{"formula": "orthorhombic InNbH5", "sg": "Imma", "xc": "PET-MAD-S 1.6 (machine-learned potential)", "volume [Å³/atom]": 10}
{"formula": "hexagonal cobalt monoboride", "sg": "P63/mmc", "observed": "CoB (Pnma): volume 7.86 Å³/atom (diffraction)", "xc": "r2SCAN meta-GGA", "volume [Å³/atom]": 8}
{"formula": "monoclinic CoPd2PtGe8", "sg": "C2", "xc": "HSE06 hybrid DFT", "D(E) averaged from about 0.4 eV below to about 0.4 eV above E_F [states/eV per atom]": 0.256}
{"formula": "HfZr4Zn5", "sg": "P4/mmm", "case": "-1.6% uniaxial strain along [100]", "xc": "HSEsol+SOC", "D(E) averaged from about 0.2 eV below to about 0.2 eV above E_F [states/eV per atom]": 0.189}
{"formula": "BaZrSn2O7", "sg": "C2", "xc": "r2SCAN meta-GGA", "remark": "doubtful: two programs disagree under PBEsol", "harmonic mean of the directional hole effective masses [m₀]": 2.990}
{"formula": "monoclinic Au3AgSn3", "sg": "Cm", "case": "biaxially strained by +1% in the (100) plane, cell otherwise fixed", "xc": "r2SCAN meta-GGA", "D(E) averaged from about 0.2 eV below to about 0.2 eV above E_F [states/eV per atom]": 0.356, "E_strained − E_unstrained [meV atom⁻¹]": 2.257, "direction-averaged in-plane stress σ_ip (positive for tension) [GPa]": 1.575}
{"formula": "Mg4STe3", "sg": "R3m", "xc": "DFT (PBEsol)", "calculated band-gap energy [eV]": 1.7}
{"formula": "monoclinic C2H6Cl2STe", "sg": "P21", "xc": "r²SCAN+D3(BJ)", "volume [Å³/atom]": 15}
{"formula": "orthorhombic W6TeS3", "sg": "Amm2", "xc": "GFN1-xTB (tight binding)", "D(E) averaged from about 0.2 eV below to about 0.2 eV above E_F [states/eV per atom]": 0.604}
{"formula": "LaFeO3", "sg": "P4/mbm", "observed": "LaFeO3 (Pnma): ordered moment 4.6 μB (for Fe)", "xc": "r2SCAN meta-GGA", "D(E) averaged from about 0.2 eV below to about 0.2 eV above E_F [states/eV per atom]": 0.248, "spin polarization around the Fermi energy [%]": -14.55, "largest atomic spin magnetic moment [μB]": 3.893}
{"formula": "SnPt2S3Se3", "sg": "Cm", "xc": "r²SCAN-L", "harmonic mean of the directional hole effective masses [m₀]": 0.379}
{"formula": "orthorhombic Ba3SrV2O8", "sg": "Amm2", "xc": "SevenNet-0 (machine-learned potential)", "volume [Å³/atom]": 15}
{"formula": "RuCo2CuAl4", "sg": "I4/mmm", "case": "-1.5% biaxial strain in the (001) plane", "xc": "DFT (PBEsol)", "volume [Å³/atom]": 12}
{"formula": "beta-acetonitrile (C2H3N)", "sg": "Cmc21", "case": "+1.5% uniaxial deformation along [010]", "xc": "rVV10", "E_strained − E_unstrained [meV atom⁻¹]": 0.120, "uniaxial stress (tension positive) [GPa]": 0.265}
{"formula": "CrFeIr2", "sg": "Pmmm", "case": "+2% biaxial strain in the (001) plane", "xc": "DFT-LDA", "total magnetic moment per atom [μB per atom]": 0.5}
{"formula": "TaRuAgAl", "sg": "F-43m", "xc": "DFT-LDA", "ΔE_f [eV per atom]": -0.1}